Simulation summary

| Crystal | Symmetry | Method | Remark | Volume [Å³/atom] | experiment |
|---|---|---|---|---|---|
| PtAgCu2 | P4/mmm | EAM (force field) | doubtful: it relaxed to a cell whose proportions differ from the given one's by over 8% | 13.7 | - |
| tetragonal WReO6 | P4/mmm | WC | - | 13.6 | - |
| tetragonal TiCoGa5 | P4/mmm | GGA-PBE | - | 15.5 | - |
| rhombohedral PdSnSb2 | R3m | GGA-PBEsol | - | 30.5 | - |
| NiSi2 | Fm-3m | PET-MAD-S 1.6 (machine-learned potential) | - | 12.9 | volume 13.17 Å³/atom (diffraction) |
| tetragonal IrCoSi2 | P4/mmm | TPSS | - | 11.8 | - |
| CdZn2Sn | F-43m | GGA-PBEsol | - | 19.8 | - |
| rhombohedral In2GaAl2N5 | R3m | GGA-PBE | - | 13.0 | - |